Computed values

1. C15 LaPt2: DFT (r2SCAN) net magnetization 0.0 Bohr magnetons per atom
2. tetragonal RhO2 (space group P4_2/mnm, no. 136): DFT (r2SCAN) ΔH_f -1.0 eV/atom; vs experimental value: formation enthalpy = -244.9 kJ/mol (powder, 298.15 K, solid-state EMF cell)
3. orthorhombic CsBaGaTe3 (space group Cmcm, no. 63): r²SCAN+rVV10 net magnetization 0.0 Bohr magnetons per atom
4. InSe: monolayer InSe with 3 S added and 1 Se removed, structure 2ef9c7: PBEsol E − E_initial -1.97 eV
5. NaCa5TaO8 (space group Immm): r²SCAN+U, scaled to measurement E(²E) of Mn⁴⁺ from r2SCAN+U 1.88 eV
6. tetragonal Ti5SiSb2 (space group I4/mcm, no. 140), (110) facet: DFT (r2SCAN) E_surf 1.6 J m⁻²
7. Ca2Sc3CO4 (space group I4/mmm), no spin: DFT (r2SCAN) crystallographic density D_x 3.90 g/cm^3, crystal binding energy relative to isolated atoms 6.28 eV/atom, electronic density of states at the Fermi level N(E_F) 0.154 per eV per atom
8. tetragonal CaSiAs2 (space group I-42d, no. 122): DFT (r2SCAN) average volume per atom 24 A^3/atom